First-principles data

compound  symmetry  theory  remark  average volume per atom [A^3/atom]  experimental value
MgCd3TeSe3  P1  DFT (PBEsol)  -  29.2  -
YRu2BP  Cmcm  r²SCAN+SOC  -  15.0  -
Bi2Se2Te  R3m  PET-OMat-S+D3(BJ) (machine-learned potential)  -  30.1  Bi2Se2Te (R-3m): volume = 29.43 Å³/atom (diffraction)
La8Pt2Se2Te3S  C2/m  r2SCAN meta-GGA  -  30.6  -
CsRbInBiI6  F-43m  DFT-LDA  -  44.8  -
RbCaBrI2  P21/m  HSE06 hybrid DFT  -  43.8  -
FrCuO  Cmcm  DFT (PBEsol)  -  26.3  -
Cr12Ir3Rh  Fm-3  SevenNet-l3i5 (machine-learned potential)  -  12.5  -
Rb2MgCrH6  P-3m1  HSE06 hybrid DFT  -  16.1  -
HfOsAs  P-62m  DFT (PBEsol)  -  16.0  -
La2CoRh3Pt6  C2/m  SevenNet-0 (machine-learned potential)  not the ground state  18.3  -
SrAg4  I4/mmm  r2SCAN meta-GGA  -  23.2  -
Y7LuC3N  R3m  HSE06 hybrid DFT  -  22.1  -
LaRhNiGa2  P4/nmm  MACE-MPA-0 (machine-learned potential)  -  18.4  -
CrNi5  P-62m  r2SCAN meta-GGA  doubtful  10.9  -
Pb4STe2Se  C2/m  GFN1-xTB (tight binding)  -  27.1  -
BaSrBi2O5  Pnma  r2SCAN meta-GGA  -  20.6  -
AgAl  Pm-3m  EAM (force field)  -  17.9  AgAl (R-3m): volume = 17.18 Å³/atom (diffraction)
CaGa2Sn  Pnma  DFT (PBEsol)  -  22.9  -
CaCoNiGe2  I-4m2  r2SCAN meta-GGA  -  16.3  -
Zr3TeSe2  R32  DFT (PBEsol)  -  20.8  -
Sc2Mo2C3  C2/m  DFT (PBEsol)  -  12.7  -
Ta4WC5  C2/m  r2SCAN meta-GGA  -  11.0  -
Cd2SnGeP2As2  C2  r2SCAN meta-GGA  -  25.3  -